Simulation summary

Q: What does MACE-MPA-0 (machine-learned potential) give for Ga3PSb2 (space group Imm2) (on the lattice of Ga3AsSb2) (remark: without LO-TO splitting)?
A: The ω_max(Γ) is 316 cm⁻¹.

Task: estimate the PET-OMat-S (machine-learned potential) result for CoCu2In (space group P4mm) (remark: without LO-TO splitting).
Answer: ω_max(Γ) 216 cm⁻¹

In the lab, unstrained BaTiO3 (tetragonal perovskite, P4mm) shows a highest zone-centre phonon of 520 cm⁻¹ (powder, 300 K, Raman spectroscopy).
Q: What does DFT-LDA give for tetragonal perovskite BaTiO3 (-1.5% biaxial strain in the (100) plane) (remark: without LO-TO splitting)?
A: The ω_max(Γ) is 515 cm⁻¹.

Q: What does PET-OMat-S+D3(BJ) (machine-learned potential) give for HfTiCl8 (space group P2) (remark: without LO-TO splitting)?
A: The ω_max(Γ) is 444 cm⁻¹.

Q: What does GGA-PBEsol give for ScCu2AlO4 (space group P-3m1) (remark: without LO-TO splitting)?
A: The ω_max(Γ) is 760 cm⁻¹.

Q: What does PBE+D3(BJ) give for HfZrS4 (space group P-3m1) (+1.5% biaxial strain in the (0001) plane) (remark: without LO-TO splitting)?
A: The ω_max(Γ) is 334 cm⁻¹.

Q: What does SevenNet-l3i5 (machine-learned potential) give for LuPt4P2 (space group P4_2/mnm) (remark: without LO-TO splitting)?
A: The ω_max(Γ) is 370 cm⁻¹.

Q: What does PET-OMAD-S (machine-learned potential) give for K3Cl2Br (space group I4/mmm) (+3% uniaxial strain along [110]) (remark: without LO-TO splitting)?
A: The ω_max(Γ) is 145 cm⁻¹.

Task: estimate the GGA-PBE result for Cu3Au-type MnPt3 (at 6 GPa) (remark: without LO-TO splitting).
Answer: ω_max(Γ) 211 cm⁻¹

Task: estimate the GGA-PBEsol result for RbGeBrI2 (space group Cm) (+3.6% uniaxial strain along [001]) (remark: without LO-TO splitting).
Answer: ω_max(Γ) 178 cm⁻¹

Q: What does GFN1-xTB (tight binding) give for PbGeSi4N8 (space group F-43m) (remark: without LO-TO splitting)?
A: The ω_max(Γ) is 804 cm⁻¹.

Q: What does GGA-PBEsol give for InGaSb2 (space group P3m1) (at 4.5 GPa) (remark: without LO-TO splitting)?
A: The ω_max(Γ) is 228 cm⁻¹.

Task: estimate the GGA-PBE result for TiVSi2 (space group Pmmm) (remark: without LO-TO splitting).
Answer: ω_max(Γ) 424 cm⁻¹

Q: What does GGA-PBEsol give for Pb3S2Se (space group Immm) (+1.5% uniaxial strain along [100]) (remark: without LO-TO splitting)?
A: The ω_max(Γ) is 200 cm⁻¹.

In the lab, Si0.5Ge0.5 (diamond-type random alloy, Fd-3m) shows a highest zone-centre phonon of 490 cm⁻¹ (film, 300 K, Raman scattering).
Q: What does Tersoff (force field) give for wurtzite SiGe (+2.4% biaxial strain in the (11-20) plane) (remark: without LO-TO splitting)?
A: The ω_max(Γ) is 437 cm⁻¹.

Task: estimate the GGA-PBE result for AgCuAl2 (space group P2/m) (-1.2% biaxial strain in the (001) plane) (remark: without LO-TO splitting).
Answer: ω_max(Γ) 314 cm⁻¹